DFT results

formula; symmetry; functional; bulk modulus B [GPa]; experiment
ordered Zr0.125Ti0.875N; Fm-3m; r2SCAN meta-GGA; 289; -
Sc3Mg2Tc; Cmmm; r2SCAN meta-GGA; 63; -
HfTa6Mo5; Immm; r2SCAN meta-GGA; 217; -
NbMnGe; P-62m; r2SCAN meta-GGA; 153; -
ordered inverse spinel Zn2SnO4; P4_122; r2SCAN+rVV10; 169; Zn2SnO4 (inverse cubic spinel, Fd-3m): bulk modulus = 150 GPa (300 K, high-pressure synchrotron powder XRD)
MgZr3Pd12; P4/mmm; r2SCAN meta-GGA; 171; -
Y5AsS4; Immm; r2SCAN meta-GGA; 95; -
Y7In3N2; I4/mmm; r2SCAN meta-GGA; 78; -
TlLaTe4; P4/nbm; r2SCAN+rVV10; 34; -
C49 HfSi2; Cmcm; r2SCAN meta-GGA; 136; -
Sc8C3OS4; R-3m; r2SCAN meta-GGA; 134; -
Nd5Se7; C2/m; r2SCAN meta-GGA; 64; -
YNiRh2Si2; Imma; r2SCAN meta-GGA; 181; -
β-Zr2O(PO4)2; -; r2SCAN+rVV10; 163; -
CdGe2As2; R-3m; r2SCAN+rVV10; 66; -
SrNiSi3; I4mm; DFT (PBEsol); 100; -
DyCu6O8Cl; Fm-3m; r2SCAN meta-GGA; 159; -
ScTiSn; P4/nmm; r2SCAN meta-GGA; 87; -
HgCd4Te5; R3m; r2SCAN+rVV10; 43; -
alpha-Bi2Ti4O11; -; r2SCAN meta-GGA; 125; -
Ag2AlBS4; I-4; r2SCAN+rVV10; 86; -
NiAs-type TiSb; -; r2SCAN+rVV10; 98; -
RuPt8; I4/mmm; r2SCAN meta-GGA; 258; -
CuZnW2O8; P-1; r2SCAN+U; 141; -
La3OsSi2; Pnma; r2SCAN meta-GGA; 59; -
ZrAgZn; P6_3/mmc; r2SCAN meta-GGA; 111; -
La4Co2Sn5; C2/m; r2SCAN meta-GGA; 61; -
MoCr2B4; Immm; r2SCAN meta-GGA; 253; -
BaAs8; P-1; r2SCAN meta-GGA; 31; -
Ti6InBi; Amm2; r2SCAN meta-GGA; 96; -
Li2US3; C2/m; r2SCAN meta-GGA; 42; -
Ni3InSn2; P6/mmm; DFT (PBEsol); 127; -